Crystal & Space group & Case & Functional & Remark & Result & measured \\
\hline
AuNi$_{2}$InSn$_{4}$ intermetallic & #164 & +1% isotropic strain within the (11$\bar{2}$0) plane & PET-MAD-S 1.6 (machine-learned potential) & - & mean atomic volume 20.9 Å^3/atom & - \\
XeC$_{2}$O$_{4}$F$_{2}$ & #12 & under biaxial strain of -4.5% in the (100) plane, other dimensions fixed & rVV10 & doubtful & orientationally averaged effective hole mass (harmonic average) 3.201 m_e & - \\
niobium vanadium oxide (NbV$_{3}$O$_{10}$) & #1 & at 1.5 GPa & DFT-r2SCAN & - & first-shell V bond distance (max.) 2.058 Å; relative change in volume ΔV/V$_{0}$ -1.878 % & - \\
C$_{14}$H$_{10}$N$_{4}$Te$_{4}$ & #2 & at 1 GPa & r2SCAN+D3(BJ) & - & mean atomic volume 11.9 Å^3/atom & - \\
C$_{4}$Br$_{2}$F$_{6}$Te & #15 & at 3 GPa & HSE06+D3 & - & first-shell F bond distance (max.) 1.336 Å; relative change in volume ΔV/V$_{0}$ -19.00 % & - \\
tungsten tin sulfide (WSn$_{2}$S$_{6}$) & #12 & - & r2SCAN+rVV10 & - & heat of formation -0.52 eV per atom & - \\
Ni$_{2}$Cu$_{4}$Al$_{9}$ intermetallic & #164 & at 20 GPa & DFT-HSE06 & - & near-Fermi-level density of states (DOS, window half-width ≈ 0.4 eV) 0.159 states/eV per atom & - \\
potassium niobium oxide (K$_{3}$NbO$_{8}$) & #121 & - & DFT-r2SCAN & - & heat of formation -1.54 eV per atom & - \\
lanthanum lutetium silicide (LaLuSi$_{2}$) & #38 & - & MS-B86bl & - & near-Fermi-level density of states (DOS, window half-width ≈ 0.2 eV) 0.656 states/eV per atom; ⟨v$_{F}$⟩ 3.380 10⁵ m/s & - \\
Pb2ZnS3 & I4/mmm & - & DFT-r2SCAN & - & orientationally averaged effective hole mass (harmonic average) 0.494 m_e & - \\
gallium bismuth telluride (Ga$_{2}$Bi$_{2}$Te$_{5}$) & #164 & - & rev-vdW-DF2 & - & heat of formation -0.20 eV per atom & - \\
Ta$_{2}$W$_{4}$Mo intermetallic & #166 & -2.4% uniaxial strain parallel to [0001] & DFT-r2SCAN & - & strain averaged over the two transverse directions 0.805 % & - \\
calcium bismuth oxide (CaBi$_{2}$O$_{6}$) & #162 & - & DFT-PBEsol & - & mean atomic volume 14.8 Å^3/atom & - \\
vanadium gallium oxide (V$_{7}$Ga$_{2}$O$_{6}$) & #12 & - & DFT-PBEsol & - & near-Fermi-level density of states (DOS, window half-width ≈ 0.4 eV) 0.668 states/eV per atom & - \\
zirconium vanadium manganese germanide (Zr$_{2}$VMnGe$_{2}$) & #115 & - & DFT-PBEsol & doubtful & cell parameter a 3.702 Å; c 7.071 Å; ρ$_{calc}$ 7.429 g/cm^3; ⟨d$_{NN}$⟩ 2.600 Å & - \\
Al$_{5}$P$_{2}$AsSb$_{2}$ & #160 & R3m configuration, 14% heteroatomic pairs & PET-MAD-S 1.6 (machine-learned potential) & - & energy per atom referenced to the R3m-ordered phase with 29% unlike pairs -2.560 meV per atom & - \\
sodium lithium zirconium fluoride (NaLiZrF$_{6}$) & #149 & - & PET-OMat-S (machine-learned potential) & - & compression modulus 49 GPa & - \\
strontium manganese tungsten oxide (SrMnWO$_{6}$) & #149 & - & PBEsol+DMFT & - & largest long-lived d-shell local moment in the paramagnetic state 2.961 μ_B; maximum short-time (τ = 0) d-shell moment 3.162 μ_B & - \\
face-centered cubic Ar & - & - & DFT (LDA) & - & calculated E$_{g}$ 8.39 eV & band gap = 14.15 eV \\
B$_{2}$AsBi & #160 & -1% uniaxial strain parallel to [11$\bar{2}$0] & DFT-r2SCAN & - & cell parameter a 3.635 Å; c 35.78 Å; ρ$_{calc}$ 7.478 g/cm^3; ⟨d$_{NN}$⟩ 2.153 Å; shortest Bi–neighbor distance in the first coordination shell 2.269 Å; first-shell Bi bond distance (max.) 2.396 Å & - \\
PtAg$_{2}$Au$_{2}$ intermetallic & #8 & - & AM05 & doubtful: it includes the strain energy of another functional's geometry & heat of formation 0.01 eV per atom & - \\
MnFeAu$_{4}$Zn$_{2}$ intermetallic & #123 & - & mBEEF & - & near-Fermi-level density of states (DOS, window half-width ≈ 0.2 eV) 0.378 states/eV per atom; spin polarization around the Fermi energy -29.35 %; maximum site-projected spin moment 4.212 μ_B & - \\
Pb4Cd2O4BrCl3 & P1 & - & DFT-HSE06 & - & calculated minimum direct band gap 3.457 eV; orientationally averaged effective hole mass (harmonic average) 1.269 m_e & - \\
MnCo2Al2Ga2 & F222 & - & DFT-PBEsol & - & near-Fermi-level density of states (DOS, window half-width ≈ 0.4 eV) 0.642 states/eV per atom; spin polarization around the Fermi energy -28.80 %; maximum site-projected spin moment 1.661 μ_B; E − E(P4mm ordering) -0.623 meV per atom & - \\